Simulation summary

- K2ReH9 (P-62m): vdW-DF-cx V/N 11.9 Å3/atom [experiment: volume 12.23 Å³/atom (diffraction)]
- α-ThSi2-type LaSi2 (I41/amd): HSE06+D3 V/N 20.6 Å3/atom
- sodalite-type Ca4Al6WO16 (I-43m): r²SCAN+D4 V/N 15.1 Å3/atom [experiment: volume 14.85 Å³/atom (diffraction)]
- zinc-blende InP (F-43m): optB86b-vdW V/N 25.9 Å3/atom [experiment: volume 25.41 Å³/atom (diffraction)]
- LiSrBO3 (P21/c): optB88-vdW V/N 11.8 Å3/atom [experiment: volume 11.64 Å³/atom (diffraction)]
- 1T-NiTe2: BEEF-vdW V/N 24.2 Å3/atom [experiment: volume 22.94 Å³/atom (diffraction)]
- KEuSiS4 (P21): AM05 V/N 25.6 Å3/atom [experiment: volume 24.64 Å³/atom (170 K, diffraction)]
- GaV4S8 (F-43m): r2SCAN V/N 17.6 Å3/atom [experiment: volume 17.34 Å³/atom (diffraction)]
- LiOH (P4/nmm): revPBE+D3 V/N 8.1 Å3/atom [experiment: volume 9.08 Å³/atom (diffraction)]
- sphene (CaTiSiO5) (C2/c): HSEsol V/N 11.2 Å3/atom [experiment: volume 11.45 Å³/atom (diffraction)]
- Fe3Si (Fm-3m): rVV10 V/N 11.1 Å3/atom [experiment: volume 11.24 Å³/atom (diffraction)]
- CaB6 (Pm-3m): r²SCAN0 V/N 10.1 Å3/atom [experiment: volume 10.17 Å³/atom (diffraction)]